Computed values

formula, symmetry, system, observed, theory, remark, result
Na2LiTaS4, "P-42m, #111", -, -, rSCAN, -, computed widest gap near the Fermi level 3.488 eV; computed gap between filled and empty levels 3.488 eV
double perovskite Ca2ScSbO6, -, "Sn at the Sb position (SnSb), 1 out of 4", -, HSE, -, computed widest gap near the Fermi level 5.256 eV; computed gap between filled and empty levels 0.215 eV; net spin moment of the cell 1 μB; largest spin moment on one atom 0.241 μB
orthorhombic BeSiN2, "Pna21, #33", "vanadium at the Si position, 1 out of 8", -, SOGGA, doubtful, computed widest gap near the Fermi level 2.538 eV
CaAgRhH6, "F-43m, #216", -, -, B1WC, -, computed widest gap near the Fermi level 3.300 eV; computed gap between filled and empty levels 3.300 eV
In4Ga3P6As, "Imm2, #44", "S at the P position (SP) (site 6 of 6), 1 out of 12", -, r²SCAN, -, computed widest gap near the Fermi level 0.983 eV; computed gap between filled and empty levels 0.000 eV
Pb6SnS7, "R-3, #148", "Bi at the S position (BiS) (next to 6 Pb), 1 out of 28", -, HSE, "doubtful: the k-mesh, or the interpolation on it, may be too coarse", computed widest gap near the Fermi level 0.542 eV
LiInPb2O6, R3, "Hg substituting for In, 1 in 4", -, r²SCAN, -, computed widest gap near the Fermi level 0.352 eV; computed gap between filled and empty levels 0.000 eV
Al2S3, "R-3, #148", "neutral Li interstitial defect (Li_{i}), 70-site supercell", undoped Al2S3 (wurtzite): band gap = 4.1 eV (298 K), AM05, -, computed widest gap near the Fermi level 2.174 eV; computed gap between filled and empty levels 0.000 eV
BaTiO3, "C2221, #20", "S at the O position (SO) (site 3 of 5), 1 out of 18", "undoped BaTiO3 (perovskite): band gap = 3.4 eV (thermal gap (electron-hole ionisation enthalpy), extrapolated to 0 K)", optPBE-vdW, -, computed widest gap near the Fermi level 1.216 eV; computed gap between filled and empty levels 1.216 eV
K3Cu3As2, "R-3m, #166", -, -, HSE, -, computed widest gap near the Fermi level 2.051 eV; computed gap between filled and empty levels 2.051 eV
Zn3V2O8, "Cmce, #64", "Te at the vanadium position (Te_{V}), 1 out of 4", "undoped Zn3V2O8 (Cmce): band gap = 2.96 eV (powder, UV-vis absorption edge with integrating sphere)", HSE, -, computed widest gap near the Fermi level 1.614 eV; computed gap between filled and empty levels 1.614 eV; net spin moment of the cell 1 μB; largest spin moment on one atom 0.336 μB
SrIr2P2, "P32, #145", "Ni at the Ir position (NiIr) (site 2 of 2), 1 out of 18", -, HSE, -, computed widest gap near the Fermi level 0.254 eV; computed gap between filled and empty levels 0.000 eV